{"compound": "ZrNbO4", "space_group": "P-4m2", "system": "neutral O vacancy (next to 2 Nb), 24-atom cell, from the pure elements", "method": "MACE-MPA-0 (machine-learned potential)", "ΔEf [eV]": 4.78}
{"compound": "Al3As2Bi", "space_group": "I-4m2", "system": "(100) surface, 4.2 Å film", "method": "PBEsol", "mean nearest-neighbor separation [Å]": 2.455, "distance between the top and bottom atomic planes of the slab [Å]": 3.892, "shortest interatomic contact [Å]": 2.393}
{"compound": "Zr3CN", "space_group": "R3c", "system": "neutral Zr vacancy, 30-atom host supercell", "method": "PBE", "average outward displacement of the defect's nearest neighbors [Å]": 0.158, "maximum atomic displacement in the host lattice [Å]": 0.250}
{"compound": "Sn2GeSb6Se6Te6", "system": "atomically thin sheet", "method": "PBE", "remark": "doubtful", "CBM depth below vacuum [eV]": 4.71}
{"compound": "Ba2LaNbO6", "space_group": "C2/m", "system": "(010) surface plane, 6.1 Å thick film", "method": "PET-MAD-S 1.6+D3(BJ) (machine-learned potential)", "surface formation energy [J/m²]": 1.19}
{"compound": "ordered AlP0.2As0.8", "space_group": "R3m", "system": "In substitutional on Al (site 1 of 5), substitution level 1/15", "method": "HSE06@PBE", "computed largest gap near EF [eV]": 1.981, "computed energy of the lowest unoccupied state relative to the highest occupied state [eV]": 1.981}
{"compound": "ordered Ta0.25Nb0.75N", "space_group": "Imm2", "system": "(100) surface plane, 7.3 Å thick film", "method": "LDA", "workfunction [eV]": 4.42}
{"compound": "MoCo2B4", "space_group": "Immm", "method": "PBEsol", "mean atomic volume [A^3/atom]": 8.0, "experiment": "volume 8.34 Å³/atom (diffraction)"}
{"compound": "ordered In0.25Al0.75As", "space_group": "Cm", "system": "(010) surface plane, 6.1 Å thick film", "method": "PBEsol", "mean nearest-neighbor separation [Å]": 2.460, "distance between the top and bottom atomic planes of the slab [Å]": 4.708, "shortest interatomic contact [Å]": 2.411}
{"compound": "Ga2PAs", "space_group": "P3m1", "system": "(11-20) surface, 3.9 Å film", "method": "PBEsol", "CBM depth below vacuum [eV]": 3.84}
{"compound": "cubic zirconium(III) nitride", "system": "(001) surface plane, 6.8 Å thick film", "method": "r2SCAN", "remark": "doubtful", "workfunction [eV]": 2.06, "experiment": "ZrN (Fm-3m): work function 3.9 eV"}
{"compound": "SnPb3C2Ge2", "space_group": "R3m", "method": "PBEsol", "mean atomic volume [A^3/atom]": 22.8}
{"compound": "GaAl5PAs5", "space_group": "Pm", "system": "neutral Ga-on-Al antisite defect (site 1 of 5), 24-atom host supercell", "method": "RPBE", "computed largest gap near EF [eV]": 1.456, "computed energy of the lowest unoccupied state relative to the highest occupied state [eV]": 1.456}
{"compound": "orthorhombic ruthenium diboride", "system": "(100) surface plane, 7.1 Å thick film", "method": "r2SCAN", "workfunction [eV]": 4.87}
{"compound": "KAu4Sn2", "space_group": "I4/mcm", "system": "Rb substitutional on K, substitution level 1/4", "method": "r2SCAN", "remark": "doubtful", "average DOS within approximately ±0.4 eV of the Fermi level [states/eV per atom]": 0.328}
{"compound": "TaHf5CN5", "space_group": "P3m1", "system": "P substituting for C, 1 in 4", "method": "r2SCAN+D3(BJ)-ATM", "remark": "doubtful: the cells may differ in a second way, such as a distortion that only some of them made, so their differences needn't come from the stated change", "average DOS within approximately ±0.4 eV of the Fermi level [states/eV per atom]": 0.264}
{"compound": "Pt2AgCu4Al3", "space_group": "Cm", "system": "(010) surface plane, 4.2 Å thick film", "method": "PBE", "surface formation energy [J/m²]": 1.17}
{"compound": "thallous hexafluorophosphate (TlPF6)", "space_group": "R-3m", "method": "HSE06@PBE", "computed largest gap near EF [eV]": 7.133, "computed energy of the lowest unoccupied state relative to the highest occupied state [eV]": 7.133}
{"compound": "Ni2Ge", "space_group": "Pnma", "system": "(010) surface, 3.8 Å film", "method": "PET-OMat-S (machine-learned potential)", "surface formation energy [J/m²]": 1.52}
{"compound": "YAlO3", "space_group": "R32", "system": "Hf substituting for Y, 1 in 8", "method": "r2SCAN", "unit-cell edge length a [Å]": 5.332, "length of lattice vector c [Å]": 13.70, "average distance from the dopant site to its 6 nearest neighbors [Å]": 2.139, "change in average atomic volume [%]": -1.033}
{"compound": "W2MoSi6", "space_group": "C222", "system": "(001) surface plane, 6.6 Å thick film", "method": "HSE06", "workfunction [eV]": 4.36}
{"compound": "Mo2ReS5Se", "space_group": "Cm", "system": "atomically thin sheet, layer count 2", "method": "PBE+D3(BJ)", "average DOS within approximately ±0.2 eV of the Fermi level [states/eV per atom]": 0.465}
{"compound": "defect chalcopyrite cadmium indium telluride", "system": "Sb substitutional on Cd, substitution level 1/5", "method": "PBE", "computed largest gap near EF [eV]": 0.926, "computed energy of the lowest unoccupied state relative to the highest occupied state [eV]": 0.000, "experiment": "undoped CdIn2Te4 (I-4): band gap 1.27 eV (optical absorption)"}
{"compound": "TiRuO4", "space_group": "Cmmm", "system": "(010) surface, 9.9 Å film", "method": "PBEsol", "average DOS within approximately ±0.2 eV of the Fermi level [states/eV per atom]": 0.539, "near-EF spin polarization [%]": -17.12, "maximum spin magnetic moment on a single atom [μ_B]": 0.647}
{"compound": "1T-niobium(IV) selenide", "method": "LDA", "average DOS within approximately ±0.4 eV of the Fermi level [states/eV per atom]": 0.543}
{"compound": "nickeline (nickel monoarsenide)", "space_group": "P63/mmc", "system": "(11-20) surface plane, 7.3 Å thick film", "method": "PBE", "mean nearest-neighbor separation [Å]": 2.357, "distance between the top and bottom atomic planes of the slab [Å]": 5.586, "shortest interatomic contact [Å]": 2.313}
{"compound": "ordered PtGe0.5Si0.5", "space_group": "Pmn21", "system": "(100) surface plane, 5.4 Å thick film", "method": "PBE", "average DOS within approximately ±0.2 eV of the Fermi level [states/eV per atom]": 0.421}
{"compound": "Ti", "space_group": "Fm-3m", "system": "(001) surface, 12.3 Å film", "method": "LDA", "surface formation energy [J/m²]": 1.92, "experiment": "Ti (P63/mmc): mean surface energy 1.7 J/m²"}
{"compound": "CoNi3Si8", "space_group": "Cmmm", "system": "Au substituting for Ni (site 1 of 2), 1 in 6", "method": "optB88-vdW", "average DOS within approximately ±0.4 eV of the Fermi level [states/eV per atom]": 0.284}
{"compound": "B-Nb2O5", "space_group": "C2/c", "method": "PBEsol", "formation energy from the elements [eV atom⁻¹]": -2.71, "experiment": "Nb2O5 (phase not stated): formation enthalpy -462.96 kcal/mol (298 K)"}
{"compound": "Co4Ag3Pd", "space_group": "R-3m", "method": "EAM (force field)", "compression modulus [GPa]": 167}
{"compound": "2H-tantalum disulphide", "system": "atomically thin sheet, layer count 2", "method": "rev-vdW-DF2", "workfunction [eV]": 6.18, "experiment": "TaS2 (P63/mmc): work function 5.6 eV"}